Calculated properties

Q: What does PET-OMat-S (machine-learned potential) give for Sc$_3$SiSe$_2$ in Immm?
A: The V/N is 20.6 A^3/atom.

Q: What does OFR2 give for HfZr2Ga2 in P4/mbm?
A: The V/N is 19.2 A^3/atom.

Task: estimate the r2SCAN+D3(BJ) result for InGeTe$_3$ in R-3.
Answer: V/N 31.9 A^3/atom

Task: estimate the PBEsol result for Lu$_2$NiGa in P4/mmm.
Answer: V/N 18.9 A^3/atom

Task: estimate the PBEsol result for Y4InSnC2 in P-6m2.
Answer: V/N 22.0 A^3/atom

Task: estimate the N12 result for YTi$_2$Ni$_9$ in R-3m.
Answer: V/N 12.5 A^3/atom

Q: What does r2SCAN+D4 give for Mg$_2$Zn$_3$Al$_2$ in C2/m?
A: The V/N is 16.6 A^3/atom.

Task: estimate the PBEsol result for Pt$_2$AuPd$_5$ in I4/mmm.
Answer: V/N 14.9 A^3/atom

Task: estimate the PBEsol result for NiCu$_2$Si in Fmmm.
Answer: V/N 11.1 A^3/atom

Q: What does r2SCAN give for Zr$_3$Ti$_2$NbSn$_2$Pb in Amm2?
A: The V/N is 21.3 A^3/atom.

Task: estimate the r2SCAN result for LaFe$_2$C$_2$ in Fddd.
Answer: V/N 11.9 A^3/atom

Q: What does PBEsol give for Ti5Pd3 in P4/mmm?
A: The V/N is 15.4 A^3/atom.

Q: What does PBEsol give for K$_2$NaGaH$_6$ in Fm-3m?
A: The V/N is 12.9 A^3/atom.

Q: What does PBEsol give for Pd$_3$AgZn in C2/m?
A: The V/N is 14.6 A^3/atom.

Task: estimate the PBEsol result for manganese dioxide (MnO$_2$) in Fd-3m (remark: not the ground state).
Answer: V/N 10.7 A^3/atom
Experimentally, MnO2 (P42/mnm) has a volume of 9.24 Å³/atom (diffraction).

Q: What does r2SCAN+SOC give for Ba2Ag2Cu2SeS3 in Cm?
A: The V/N is 22.6 A^3/atom.